Calculated properties

Q: What does DFT-r2SCAN give for Z-phase TaCrN (space group P4/nmm)?
A: The mean atomic volume is 11.0 Å^3/atom.

Q: What does DFT-PBEsol give for Bi2As2Se3O4 (space group Amm2)?
A: The mean atomic volume is 17.6 Å^3/atom.

Task: estimate the DFT-r2SCAN result for Zn2AgMg (space group I-4m2, No. 119).
Answer: mean atomic volume 16.0 Å^3/atom

Task: estimate the DFT-PBEsol result for Sc6O4N (space group C2, No. 5).
Answer: mean atomic volume 11.9 Å^3/atom

Q: What does DFT-r2SCAN give for FeW2MoS4 (space group P-1, No. 2)?
A: The mean atomic volume is 17.0 Å^3/atom.

Task: estimate the DFT-HSE06 result for Zn2Cd3MgTe2Se4 (space group Cm, No. 8).
Answer: mean atomic volume 28.6 Å^3/atom

Task: estimate the DFT-PBEsol result for Ru2YGe2 (space group I4/mmm, No. 139).
Answer: mean atomic volume 17.3 Å^3/atom
Experimentally, Ru2YGe2 (I4/mmm) has a volume of 17.56 Å³/atom (diffraction).

Q: What does DFT-r2SCAN give for Al6NbTi (space group C2/m, No. 12)?
A: The mean atomic volume is 15.7 Å^3/atom.

Task: estimate the SevenNet-0 (machine-learned potential) result for Co2Ir2NbTi (space group Amm2, No. 38).
Answer: mean atomic volume 13.8 Å^3/atom

Q: What does DFT-PBEsol give for magnesium titanate (space group P-1, No. 2)?
A: The mean atomic volume is 14.2 Å^3/atom.
In the lab, MgTiO3 (R-3) shows a volume of 10.25 Å³/atom (diffraction).

Q: What does DFT-PBEsol give for FeTaSi (space group Pnma, No. 62)?
A: The mean atomic volume is 13.0 Å^3/atom.

Task: estimate the DFT-PBEsol result for Cd2Zn3S2Te3 (space group R3m).
Answer: mean atomic volume 26.6 Å^3/atom

Task: estimate the DFT-HSE06 result for NiBi2Ba2Te2O12 (space group R-3, No. 148).
Answer: mean atomic volume 13.6 Å^3/atom

Task: estimate the MACE-MPA-0+D3(BJ) (machine-learned potential) result for Al5NP4 (space group I-4, No. 82).
Answer: mean atomic volume 17.7 Å^3/atom

Q: What does DFT-r2SCAN give for Au3PdCu2Ca6 (space group Cmmm, No. 65)?
A: The mean atomic volume is 22.7 Å^3/atom.

Task: estimate the DFT-PBEsol result for Al2W3Nb3 (space group R32, No. 155).
Answer: mean atomic volume 16.0 Å^3/atom

Q: What does PET-OMat-S (machine-learned potential) give for FeCoPtNi (space group I-4m2)?
A: The mean atomic volume is 12.4 Å^3/atom.

Task: estimate the DFT-HSE06 result for IrRu4Ni3 (space group P2/m).
Answer: mean atomic volume 12.5 Å^3/atom

Task: estimate the TM result for ordered OsSi0.75Ge0.25 (space group R3, No. 146).
Answer: mean atomic volume 13.5 Å^3/atom

Task: estimate the r2SCAN+D3(BJ) result for SnPdSe3 (space group P21/m, No. 11).
Answer: mean atomic volume 22.9 Å^3/atom

Task: estimate the DFT-PBEsol result for ordered Sn0.5Si0.5O2 (space group F-43m, No. 216).
Answer: mean atomic volume 22.4 Å^3/atom

Q: What does EAM (force field) give for Al6NiCuTi4 (space group P-3m1, No. 164) (remark: doubtful: it relaxed to a cell whose proportions differ from the given one's by over 8%)?
A: The mean atomic volume is 16.0 Å^3/atom.

Q: What does DFT-HSE06 give for Al2SrBa2As4 (space group C2/m, No. 12)?
A: The mean atomic volume is 28.3 Å^3/atom.

Task: estimate the DFT-HSE06 result for SnMn3C (space group Cmcm, No. 63) (remark: doubtful: it relaxed to a cell whose proportions differ from the given one's by over 8%).
Answer: mean atomic volume 16.1 Å^3/atom

Q: What does HISS give for Ag2CuAu9 (space group Cmmm, No. 65)?
A: The mean atomic volume is 17.1 Å^3/atom.

Task: estimate the DFT-r2SCAN result for Zr2HfSc (space group Pnma, No. 62).
Answer: mean atomic volume 23.3 Å^3/atom

Q: What does SevenNet-0 (machine-learned potential) give for ordered Sr0.2Ca0.8O (space group C2/m, No. 12)?
A: The mean atomic volume is 14.8 Å^3/atom.

Task: estimate the r2SCAN+D4+SOC result for SrLiP (space group P-6m2, No. 187).
Answer: mean atomic volume 22.3 Å^3/atom

Q: What does DFT-PBEsol give for Rh2Co3SrP2 (space group Cm, No. 8)?
A: The mean atomic volume is 14.0 Å^3/atom.

Task: estimate the DFT-r2SCAN result for Au4Pd4Hf (space group I4/mmm, No. 139).
Answer: mean atomic volume 16.5 Å^3/atom

Q: What does DFT-r2SCAN give for CoFe5 (space group P-1, No. 2)?
A: The mean atomic volume is 11.6 Å^3/atom.

Task: estimate the DFT-PBEsol result for Al4Mg2Sr3 (space group C2/m, No. 12).
Answer: mean atomic volume 27.5 Å^3/atom